DFT results

Formula & Symmetry & Case & Method & Remark & Result & experiment \\
\hline
Al2NP & P3m1 & under biaxial strain of -1% in the (0001) plane & GGA-PBEsol & - & lowest q = 0 optical phonon frequency ν_opt (minus sign if imaginary) 145.4 cm-1 & - \\
FeNiB & Fmmm & under biaxial strain of -2% in the (010) plane & optB88-vdW & - & total magnetic moment per atom 0.6 μ_B/atom & - \\
Cd3Mg4O7 & Imm2 & +1% axial strain in the [010] direction & PET-OMat-S (machine-learned potential) & - & atomic volume 14 A^3/atom & - \\
Sr2LaIrO6 & R-3 & lattice parameters set to Ba2LaIrO6 values & GGA-PBE & - & mean nearest-neighbour distance 2.173 Å; average distance from the Sr site to its 12 nearest neighbors 3.069 Å & - \\
Ga5AlN6 & R3 & - & HSEsol & - & calculated band gap Eg 3.3 eV & - \\
Mn2GaAl2Ge & P4mm & - & LDA & - & density of states N(E) averaged over approximately EF ± 0.2 eV 0.362 states/eV per atom; degree of spin polarisation around EF -7.16 %; highest spin magnetic moment among all atomic sites 2.236 μB & - \\
WSiC2 & P63mc & +1.5% axial strain in the [11-20] direction & r²SCAN & - & density of states N(E) averaged over approximately EF ± 0.2 eV 0.321 states/eV per atom & - \\
AlInGa4P4As2 & Cm & -1% biaxial strain in the (100) plane & PBE+D4 & - & hole conductivity effective mass (directional harmonic mean) 0.204 m0 & - \\
Pb2ZrNbO6 & I4mm & - & PW91 & - & calculated band gap Eg 0.0 eV & - \\
ordered Hf0.25Zr0.5Ti0.25O2 & I-4 & - & GGA-PBEsol & - & E_form -3.5 eV/atom & - \\
In2PSb & P4/mmm & on the lattice of In2AsSb & r²SCAN & - & density of states N(E) averaged over approximately EF ± 0.2 eV 0.581 states/eV per atom; Fermi-surface average of vF 7.158 10⁵ m/s & - \\
cubic perovskite CsCaF3 & Pm-3m & - & GGA-PBEsol & - & K0 54 GPa & bulk modulus 50.9 GPa (from measured elastic constants) \\
Ga2AlAs3 & R3 & - & GGA-PBE & - & E_form -0.4 eV/atom & - \\
MoSSe & - & sheet & GGA-PBEsol & - & mean nearest-neighbour distance 2.448 Å; distance between the outermost atomic planes 3.336 Å; unit-cell parameter a 3.163 Å; average distance from the Mo site to its 6 nearest neighbors 2.475 Å & - \\
Ti3Ta3C4N2 & P4mm & - & r²SCAN & doubtful: it includes the strain energy of another functional's geometry & E_form -1.1 eV/atom & - \\
Na2MgSe2 & Ibam & - & LDA & - & conduction-band effective mass 0.20 m0 & - \\